| crystal | space group | case | theory | remark | result | expt. |
|---|---|---|---|---|---|---|
| tetragonal dimolybdenum boride | I4/mcm, #140 | +2% (001) biaxial strain, out-of-plane dimension fixed | LDA | - | calculated E_gap 0.00 eV | unstrained Mo2B (I4/mcm): band gap 0 eV (a metal, no gap) |
| Cu2CoSnS4 | Fmm2 | +3% uniaxial strain along [001] | PBEsol | - | largest single-site spin moment (m_max) 1.838 μB; energy difference ΔE with respect to the unstrained lattice 2.479 meV/atom; uniaxial stress σ (positive in tension) 1.560 GPa | - |
| orthorhombic aluminum tantalate | Pnc2, #30 | - | SevenNet-l3i5 (machine-learned potential) | - | average volume per atom 10.4 Å3/atom | AlTaO4 (C2/m): volume 11.73 Å³/atom (diffraction) |
| MgCdCl₄ | - | 2D sheet, uniaxially strained in-plane by +1%, normal to a shortest lattice vector | PBEsol | - | energy difference ΔE with respect to the unstrained lattice 0.343 meV/atom; σ_2D (uniaxial, tensile positive) 0.299 N/m | - |
| rhombohedral Cd₂PI | R3m, #160 | - | PET-OMat-S+D3(BJ) (machine-learned potential) | - | softest optical mode frequency at q = 0 (negative if unstable) 38.27 1/cm | - |
| trigonal Zn₄SSe₂Te | P3m1, #156 | - | PBE | - | Debye temperature derived from elastic moduli 261.3 K | - |
| tetragonal Mg₅Cd₃S₈ | P-4, #81 | [100] axis strained uniaxially by +1% | PBEsol | - | c-axis length 11.40 Å; density ρ 3.178 g/cm³; average distance from each atom to its closest neighbor 2.460 Å; minimum distance from S to its nearest neighbors 2.442 Å; longest center-to-vertex distance in the S coordination polyhedron 2.529 Å; strain averaged over the two transverse directions -0.419 % | - |
| tetragonal InGaN₂ | P-4m2, #115 | [001] axis strained uniaxially by +4.5% | GFN1-xTB (tight binding) | - | average volume per atom 15.0 Å3/atom | - |
| Cs4CdPb3Br12 | Im-3m | +1.2% biaxial strain in the (001) plane | PET-OMat-S+D3(BJ) (machine-learned potential) | - | average volume per atom 40.4 Å3/atom | - |
| tetragonal KGdSn₂O₆ | P4/mmm, #123 | - | PBEsol | - | formation energy -2.16 eV atom⁻¹ | - |
| trigonal Al₄N₃P | P3m1, #156 | - | LDA | doubtful | DOS near E_F (about ±0.4 eV) 0.348 states/eV per atom | - |
| ScInO3 | R32 | - | SevenNet-l3i5 (machine-learned potential) | - | Voigt–Reuss–Hill shear modulus 64.44 GPa; isotropic Young's modulus in the Voigt–Reuss–Hill (VRH) scheme 170.8 GPa; elastic modulus C11 268.3 GPa; elastic modulus C12 141.3 GPa; elastic modulus C13 111.7 GPa; elastic modulus C33 218.8 GPa | - |
| WMo4As3P2 | Cm | +2% biaxial strain in the (010) plane | AM05 | - | DOS near E_F (about ±0.2 eV) 0.479 states/eV per atom | - |
| NiAs-type nickel selenide | - | - | LAK | doubtful: it includes the strain energy of another functional's geometry | formation energy -0.13 eV atom⁻¹ | NiSe (phase not stated): formation enthalpy -74.9 kJ/mol (298 K) |
| YScSi | I4/mmm | - | r²SCAN | - | DOS near E_F (about ±0.2 eV) 1.086 states/eV per atom | - |
| TiNbAlC | P-3m1 | +1.5% biaxial strain in the (0001) plane | PET-MAD-S 1.6 (machine-learned potential) | - | average volume per atom 14.5 Å3/atom | - |
| RhCo | P-6m2 | - | PBE | - | density ρ 10.48 g/cm³; average distance from each atom to its closest neighbor 2.599 Å; a-axis length 2.657 Å; c-axis length 4.195 Å; shortest Rh nearest-neighbor distance 2.599 Å | - |
| tetragonal Pb₃STe₂ | I4/mmm, #139 | [001] axis strained uniaxially by -1.2% | PBEsol | - | calculated E_gap 0.19 eV | - |
| monoclinic RuNiGe₂ | P2₁, #4 | - | SevenNet-0 (machine-learned potential) | - | average volume per atom 14.0 Å3/atom | - |
| W₂MoS₃Se₃ | - | 2D sheet | PBE | doubtful | CBM depth below vacuum 3.72 eV | - |
| monoclinic ZrPtS₄ | P2/m, #10 | [010] axis strained uniaxially by +3% | vdW-DF-C09 | - | calculated E_gap 0.38 eV | - |
| WSn2S6 | P-3m1 | - | LDA (VWN) | - | DOS near E_F (about ±0.2 eV) 0.181 states/eV per atom | - |
| W3Mo5 | C2 | -2.4% biaxial strain in the (001) plane | r²SCAN | - | a-axis length 5.340 Å; b 17.44 Å; c-axis length 2.797 Å; density ρ 13.91 g/cm³; average distance from each atom to its closest neighbor 2.670 Å; minimum distance from W to its nearest neighbors 2.669 Å | - |
| tetragonal WNi | P4/mmm, #123 | ε_biax = -3.6% in the (001) plane | PBE | without LO-TO splitting | maximum zone-center phonon frequency (no LO-TO splitting) 269 1/cm | - |
| monoclinic Ni₃In₂Bi₂ | C2/m, #12 | ε_biax = +1.2% in the (010) plane | MACE-MPA-0 (machine-learned potential) | - | energy difference ΔE with respect to the unstrained lattice 1.297 meV/atom; mean in-plane normal stress in the tension-positive convention 0.842 GPa | - |
| trigonal GaAlAs₂ | P3m1, #156 | - | PBEsol | - | Voigt–Reuss–Hill shear modulus 40.11 GPa; isotropic Young's modulus in the Voigt–Reuss–Hill (VRH) scheme 101.3 GPa; elastic modulus C11 130.3 GPa; elastic modulus C12 47.74 GPa; elastic modulus C13 33.02 GPa | - |
| RbNdTe2 | R-3m | on the lattice of KNdTe2 | PBE | - | calculated E_gap 0.00 eV | - |
| monoclinic Sr₃Si₂As₄ | C2/c, #15 | - | LDA | - | effective mass of electrons 0.41 m_0 | - |
| tetragonal ThPd₄Al₈ | I4/mmm, #139 | - | PBEsol | - | calculated E_gap 0.00 eV | - |
| H₃OF | - | 2D sheet | PBE | - | calculated E_gap 7.06 eV | - |
| trigonal SiPI | P3m1, #156 | - | LDA | - | DOS near E_F (about ±0.2 eV) 0.314 states/eV per atom; mean magnitude of the group velocity on the Fermi surface 3.510 10⁵ m/s | - |
| tungsten ditelluride | - | 2D sheet | r²SCAN | - | ionization potential 4.87 eV | - |